Calculated properties

Compound; Space group; experiment; Theory; Result
Co; Fm-3m; Co (cubic close-packed (fcc), nanocrystalline, Fm-3m): ordered moment 1.8 μB (film, 21.6 nm, for Co, 300 K, SQUID magnetometry); vdW-DF-cx; "D(E) averaged from about 0.2 eV below to about 0.2 eV above EF 1.156 states/eV per atom; average Fermi velocity 3.713 10⁵ m/s; spin polarization around the Fermi energy -72.27 %; largest atomic spin magnetic moment 1.580 μ_B"
2H-tungsten telluride; -; WTe2 (Pmn21): density 9.43 g/cm³; rev-vdW-DF2; "length of lattice vector a 3.536 angstrom; lattice parameter c 14.12 angstrom; mass density 9.539 g/cm^3; nearest-neighbor distance averaged over all atoms 2.737 angstrom; average layer-to-layer distance 7.059 angstrom"